{"compound": "W2GeP", "space_group": "P4mm", "method": "SOGGA11", "mean atomic volume [Å3/atom]": 15.1}
{"compound": "TeS2", "space_group": "R-3m, no. 166", "method": "r2SCAN+D3(BJ)", "remark": "doubtful: two programs disagree under rev-vdW-DF2", "relative energy vs. the C2 polymorph [meV/atom]": 45.57}
{"compound": "CaBi2O4", "space_group": "C2/m", "method": "HSE06", "calculated Eg (direct) [eV]": 3.158}
{"compound": "Ni4Au", "space_group": "C2/m, no. 12", "method": "r2SCAN", "average nearest-neighbor distance at the 12-coordinate Ni site [Å]": 2.568}
{"compound": "Be4Se3O", "space_group": "Amm2", "method": "r2SCAN+D3(BJ)", "enthalpy of formation [eV atom⁻¹]": -1.11}
{"compound": "ordered KMgP0.5Sb0.5", "space_group": "P4mm, no. 99", "method": "PBEsol", "calculated density [g/cc]": 2.801, "⟨dNN⟩ [Å]": 2.974, "unit-cell parameter a [Å]": 4.587, "c [Å]": 7.877, "average nearest-neighbor distance at the 13-coordinate K site [Å]": 3.675}
{"compound": "ordered Na0.5Li0.5AuPbTe2", "space_group": "P2, no. 3", "system": "uniaxial strain ε = -3% along [100]", "method": "HSE06", "longest center-to-vertex distance in the Te coordination polyhedron [Å]": 2.586, "average lateral strain [%]": 1.352}
{"compound": "SbS", "space_group": "P-3m1, no. 164", "system": "+2.25% [11-20]/[0001] shear strain", "method": "rVV10", "lowest zone-center optical phonon frequency (negative if imaginary) [cm^-1]": 14.83}
{"compound": "Cs2KZrOCl5", "space_group": "I4mm, no. 107", "method": "RS-DDH", "calculated bandgap [eV]": 6.92}
{"compound": "Ca3W2N6", "space_group": "I4/mmm, no. 139", "system": "-1.2% isotropic strain within the (001) plane", "method": "r2SCAN", "calculated bandgap [eV]": 0.00}
{"compound": "CdI2-type SnSe2", "method": "r2SCAN+D3(BJ)", "mean atomic volume [Å3/atom]": 26.3, "experiment": "volume = 25.64 Å³/atom (diffraction)"}
{"compound": "alpha-Ti", "space_group": "P63/mmc", "system": "+2% uniaxial strain along [0001]", "method": "PBEsol", "unit-cell parameter a [Å]": 2.885, "c [Å]": 4.678, "calculated density [g/cc]": 4.716, "⟨dNN⟩ [Å]": 2.871, "minimum distance from Ti to its nearest neighbors [Å]": 2.871, "longest center-to-vertex distance in the Ti coordination polyhedron [Å]": 2.885, "experiment": "unstrained Ti (hcp, P63/mmc): a = 2.95, c = 4.67 Å; unstrained Ti (α, hexagonal, P63/mmc): density = 4.5 g/cm³"}
{"compound": "Sc3CuIn3Si2", "space_group": "P-62m", "method": "r2SCAN+D3(BJ)-ATM+SOC", "enthalpy of formation [eV atom⁻¹]": -0.50}
{"compound": "V2C", "space_group": "P-31m", "method": "PET-OMat-S (machine-learned potential)", "enthalpy of formation [eV atom⁻¹]": -0.51, "experiment": "V2C (phase not stated): formation enthalpy = -147.4 kJ/mol, or -0.5092 eV/atom"}
{"compound": "Hf2Mn3Ga", "space_group": "R-3m, no. 166", "system": "-0.5% isotropic strain within the (0001) plane", "method": "PBEsol", "mean atomic volume [Å3/atom]": 14.0}
{"compound": "LiHfNO", "space_group": "Pmmn, no. 59", "method": "AM05", "mean atomic volume [Å3/atom]": 10.5}
{"compound": "CaBeSi", "space_group": "F-43m, no. 216", "method": "PET-MAD-S 1.6+D3(BJ) (machine-learned potential)", "enthalpy of formation [eV atom⁻¹]": 0.03}
{"compound": "BaLaCuO4", "space_group": "I4mm, no. 107", "method": "r2SCAN", "remark": "without LO-TO splitting", "maximum zone-center phonon frequency (no LO-TO splitting) [cm^-1]": 561}
{"compound": "Ag2In2TeSe3", "space_group": "C2", "method": "OFR2", "enthalpy of formation [eV atom⁻¹]": -0.42}
{"compound": "BaScGeF", "space_group": "P4/nmm", "method": "r2SCAN", "mean atomic volume [Å3/atom]": 25.3}
{"compound": "Pt3Cd2Cu", "space_group": "P-3m1, no. 164", "method": "MACE-MPA-0 (machine-learned potential)", "mean atomic volume [Å3/atom]": 16.3}
{"compound": "Mn3Si", "space_group": "Pm-3n, no. 223", "system": "in the Mo3Si lattice", "method": "PET-OMat-S (machine-learned potential)", "lowest zone-center optical phonon frequency (negative if imaginary) [cm^-1]": 48.62}
{"compound": "VBiO5", "space_group": "C2/c, no. 15", "method": "HSE06", "calculated Eg (direct) [eV]": 2.305}
{"compound": "MgTi2Pd3", "space_group": "P4/mmm", "method": "PBEsol", "lowest zone-center optical phonon frequency (negative if imaginary) [cm^-1]": 78.95, "e-ph resistivity at 300 K (I ∥ ab) [uOhm cm]": 33.51, "phonon-induced electrical resistivity in the c direction at 300 K [uOhm cm]": 24.65, "electron-phonon interaction constant lambda": 0.555, "electronic MFP λe (T = 300 K) [nm]": 3.638}